Simulation summary

MACE-MPA-0 (machine-learned potential) predicts that tetragonal TiTaO4 (space group P-4m2) has a volume of 10.5 Å³ per atom. In experiments on InN (P63mc), the volume is 15.39 Å³/atom (diffraction). GFN1-xTB (tight binding) gives hexagonal InN (space group P63/mmc) a volume of 15.2 Å³ per atom. PBE gives monoclinic Ba4Cu2O3Se3 (space group Cm) a volume of 24.3 Å³ per atom. PET-OMat-S+D3(BJ) (machine-learned potential) gives BiNbBr8 (space group C2/m) (+1.5% biaxial strain in the (001) plane) a volume of 33.1 Å³ per atom. PBE+U predicts that orthorhombic Eu3VB7 (space group Cmcm) has a volume of 12.8 Å³ per atom. When unstrained TiN (Fm-3m) is measured, the volume is 9.49 Å³/atom (diffraction). GFN1-xTB (tight binding) predicts that rock-salt TiN (space group Fm-3m) (-1% biaxial strain in the (001) plane) has a volume of 9.1 Å³ per atom. PBEsol predicts that trigonal ordered HgS0.5Se0.5 (space group P3m1) has a volume of 27.3 Å³ per atom. MACE-MPA-0 (machine-learned potential) gives cubic K2NiF6 (space group Fm-3m) a volume of 16.4 Å³ per atom. Measurements on NaOH (P21/m) find a volume of 10.98 Å³/atom (diffraction). PBE predicts that alpha-NaOH has a volume of 11.4 Å³ per atom. PBE+D3(BJ) predicts that orthorhombic GaAl2BN4 (space group Pmm2) has a volume of 11.7 Å³ per atom. In experiments on SrTiO3 (Pm-3m), the volume is 11.85 Å³/atom (diffraction). MACE-MPA-0 (machine-learned potential) predicts that tetragonal SrTiO3 (space group P4mm) has a volume of 12.3 Å³ per atom. PET-OMat-S (machine-learned potential) gives tetragonal Be12Zr (space group I4/mmm) a volume of 9.1 Å³ per atom. PET-MAD-S 1.6 (machine-learned potential) predicts that Sr2ZnH6 (space group I4/mmm) has a volume of 11.8 Å³ per atom. PBE predicts that hexagonal ZrTaN2 (space group P-6m2) (-2.25% uniaxial strain along [11-20]) has a volume of 11.2 Å³ per atom. r²SCAN+D3(BJ) predicts that WMoS2Se2 (space group P-3m1) (-0.5% uniaxial strain along [1-100]) has a volume of 19.1 Å³ per atom. PBE gives β-PtO2 (-2.4% biaxial strain in the (001) plane) a volume of 10.7 Å³ per atom.